DFT results

compound, symmetry, system, method, remark, result, experimental value
Pd4GeSi, P-6m2, -, DFT-PBEsol, -, V/N 14 Å³ per atom, -
N2 Sc1 Y1, No. 123, -, DFT-r2SCAN, -, hole effective mass (harmonic mean over directions) 0.364 m0, -
Al1 Ga3 O6, No. 8, -, DFT-PBE, -, hole effective mass (harmonic mean over directions) 4.292 m0, -
WSe2, -, "sheet, +3% biaxial strain in its plane", DFT-PBE, -, EA 4.0 eV, -
yttrium tantalate, No. 119, -, DFT-PBE, doubtful: it includes the strain energy of another functional's geometry, formation enthalpy -3.2 eV atom⁻¹, "YTaO4 (M' monoclinic, P2/c): formation enthalpy -3.571 eV/atom (powder, 298 K, oxide melt solution calorimetry with literature oxide enthalpies)"
Al1 Bi2 O6 Ti1, No. 148, "(0001) plane strained biaxially by +2.4%, remaining dimensions unchanged", DFT-r2SCAN, -, N(E) within ~0.2 eV of EF 0.273 states/eV per atom, -
Ni11Ge2Te4, P4mm, +2% biaxial strain in the (001) plane, rVV10, -, V/N 16 Å³ per atom, -
tungsten ditelluride, No. 160, -, HSE06@PBE, -, calculated minimum vertical band gap 1.510 eV, -